Simulation summary

## ordered Sn0.75Si0.25O2 [Cmmm], at 5 GPa
DFT-LDA results
hole mass (harmonic mean over directions): 1.522 m_e

## CsVBr3 [P63/mmc], +3% biaxial strain in the (10-10) plane
DFT (PBEsol) results
remark: not the ground state
lattice constant c: 6.577 Å
density: 4.384 g/cm³
mean distance to the nearest neighbour: 2.829 Å
shortest distance from Cs to its first shell of neighbours: 3.693 Å
longest distance from Cs to its first shell of neighbours: 4.039 Å
strain normal to the (10-10) plane: -1.565 %
experiment: unstrained CsVBr3 (P63/mmc): a = 7.57, c = 6.32 Å (diffraction)

## YAl3N4 [C2/m]
DFT (PBEsol) results
mean distance from the Al site to its 6 nearest neighbours: 2.110 Å

## InGaN2 [P-4m2]
DFT (PBEsol) results
volume: 13.3 Å³/atom